Simulation summary

Formula & Space group & System & Method & Volume [Å^3/atom] & experiment \\
\hline
rutile WO$_2$ & - & under biaxial strain of +1.6% in the (001) plane & GGA-PBE & 11.5 & unstrained WO2 (P21/c): volume 11.09 Å³/atom (diffraction) \\
GeSi2N4 & P21/m & -0.8% uniaxial strain along [010] & GFN1-xTB (tight binding) & 11.8 & - \\
Zn7SeTe6 & R-3m & - & LDA & 21.7 & - \\
Fe$_3$Sn intermetallic & Fm$\bar{3}$m & - & PET-OMat-S (machine-learned potential) & 13.6 & Fe3Sn (P63/mmc): volume 13.98 Å³/atom (diffraction) \\
SnO2 & P3121 & - & CHGNet 0.3.0+D3(BJ) (machine-learned potential) & 13.5 & SnO2 (P42/mnm): volume 11.92 Å³/atom (diffraction) \\
fluorite-type Al2Cu & Fm-3m & -1% biaxial strain in the (001) plane & r²SCAN+D4 & 15.3 & unstrained Al2Cu (I4/mcm): volume 14.96 Å³/atom (diffraction) \\
zirconium tantalum molybdenum silicide (ZrTaMoSi$_6$) & P2 & - & GGA-PBE & 14.9 & - \\
cubic Cs$_2$ZrI$_6$ & - & under biaxial strain of -0.8% in the (001) plane & LDA & 39.6 & - \\
InGa2N3 & Cm & -1% biaxial strain in the (001) plane & GGA-PBEsol & 12.5 & - \\
LiOH & P4/nmm & - & MACE-MPA-0+D3(BJ) (machine-learned potential) & 8.9 & volume 9.08 Å³/atom (diffraction) \\
AlN & F-43m & at 3 GPa & GGA-PBE & 10.5 & AlN (P63mc) at ambient pressure: volume 10.43 Å³/atom (diffraction) \\
copper tantalum sulfide (CuTaS$_3$) & Pnma & under biaxial strain of -1.2% in the (001) plane & GGA-PBEsol & 18.8 & unstrained CuTaS3 (Pnma): volume 19.80 Å³/atom (diffraction) \\
GeBi$_2$SeTe$_3$ & Imm2 & - & GGA-PBE & 33.8 & - \\
chromium manganese gallium nitride (CrMn$_2$GaN) & P4/mmm & under biaxial strain of -1% in the (001) plane & PET-OMat-S (machine-learned potential) & 10.8 & - \\
NbPt3SSe7 & P3m1 & - & LDA & 20.1 & - \\
GeWO$_5$ & Amm2 & - & GGA-PBE & 12.8 & - \\
wurtzite GaAs & P63mc & - & rev-vdW-DF2 & 23.0 & GaAs (F-43m): volume 22.59 Å³/atom (diffraction) \\
ZrSiS & P4/nmm & under biaxial strain of +1.6% in the (110) plane & PET-MAD-S 1.6 (machine-learned potential) & 17.5 & unstrained ZrSiS (P4/nmm): volume 16.86 Å³/atom (diffraction) \\
Pt$_3$PdGe$_2$Si$_2$ & Pm & uniaxial strain ε = -1.6% along [100] & r²SCAN & 15.6 & - \\
Nb & Im$\bar{3}$m & - & GGA-PBE & 18.1 & volume 18.56 Å³/atom (diffraction) \\
vanadium oxide (V$_2$O$_5$) & I4/mmm & under 8 GPa pressure & GGA-PBEsol & 14.4 & V2O5 (Pmmn) at ambient pressure: volume 12.91 Å³/atom (diffraction) \\
lithium manganese iron oxide (LiMn$_3$Fe$_2$O$_8$) & R3m & - & SevenNet-l3i5 (machine-learned potential) & 11.1 & - \\
niobium nitride (Nb$_5$N$_6$) & P6$_3$/mcm & under biaxial strain of -0.5% in the (10$\bar{1}$0) plane & PET-MAD-S 1.6 (machine-learned potential) & 11.1 & unstrained Nb5N6 (P63/mcm): volume 11.02 Å³/atom (diffraction) \\
LiAsF$_6$ & R$\bar{3}$ & under biaxial strain of +0.8% in the (0001) plane & PET-MAD-S 1.6 (machine-learned potential) & 11.7 & - \\